First-principles data

Cr3Cu2 in I4/mmm (at 4 GPa) was studied in MACE-MPA-0 (machine-learned potential) (remark: doubtful: it relaxed to a cell whose proportions differ from the given one's by over 8%; without LO-TO splitting), where its highest optical phonon frequency at Γ equals 248 cm^-1.

Within DFT (r2SCAN), MgLuCu$_3$Ag in R3m (remark: without LO-TO splitting) is found to have a highest optical phonon frequency at Γ of 270 cm^-1.

Within MACE-MPA-0 (machine-learned potential), HfNiZn2 in F-43m (remark: without LO-TO splitting) is found to have a highest optical phonon frequency at Γ of 188 cm^-1.

CaZnSi$_2$N$_4$ in I$\bar{4}$ was studied in DFT (r2SCAN) (remark: without LO-TO splitting), where its highest optical phonon frequency at Γ equals 912 cm^-1.

Within DFT (r2SCAN), Ti$_5$Au in Cmmm (remark: without LO-TO splitting) is found to have a highest optical phonon frequency at Γ of 278 cm^-1.

K$_2$CoF$_2$Br$_2$ in C2/m (biaxially strained by -1% in the (001) plane) was studied in hybrid DFT (HSE06) (remark: without LO-TO splitting), where its highest optical phonon frequency at Γ equals 472 cm^-1.

K5CuO4 in C2/m was studied in MACE-MPA-0 (machine-learned potential) (remark: without LO-TO splitting), where its highest optical phonon frequency at Γ equals 447 cm^-1.

BeCu$_2$BrCl$_3$ in Cm (biaxially strained by -2.4% in the (010) plane) was studied in PET-OMat-S (machine-learned potential) (remark: without LO-TO splitting), where its highest optical phonon frequency at Γ equals 535 cm^-1.

Within DFT (PBEsol), SrPb$_2$Bi in P4/mmm (remark: without LO-TO splitting) is found to have a highest optical phonon frequency at Γ of 126 cm^-1.

Sr2Ag2PAs in P-6m2 (at 2 GPa) was studied in PET-MAD-S 1.6+D3(BJ) (machine-learned potential) (remark: without LO-TO splitting), where its highest optical phonon frequency at Γ equals 235 cm^-1.

Within DFT-LDA, MgIn2Cl4 in C2/m (remark: without LO-TO splitting) is found to have a highest optical phonon frequency at Γ of 321 cm^-1.

Within hybrid DFT (HSE06), C15 NbCr2 in Fd-3m (+1.6% uniaxial strain along [001], other dimensions held) (remark: without LO-TO splitting) is found to have a highest optical phonon frequency at Γ of 404 cm^-1.

BeTe in P42/mnm was studied in DFT (r2SCAN) (remark: without LO-TO splitting), where its highest optical phonon frequency at Γ equals 505 cm^-1. As measured, BeTe (F-43m) has a highest zone-centre phonon of 461 cm⁻¹ (film, Raman scattering).

Mg$_2$Y$_2$LuIn in P$\bar{3}$m1 (biaxially strained by +1.5% in the (0001) plane) was studied in DFT (PBEsol) (remark: without LO-TO splitting), where its highest optical phonon frequency at Γ equals 241 cm^-1.

Within MACE-MPA-0 (machine-learned potential), KNaPH in P3m1 (remark: without LO-TO splitting) is found to have a highest optical phonon frequency at Γ of 1983 cm^-1.

In$_2$SnGeS$_4$ in P2/m was studied in MACE-MPA-0 (machine-learned potential) (remark: without LO-TO splitting), where its highest optical phonon frequency at Γ equals 203 cm^-1.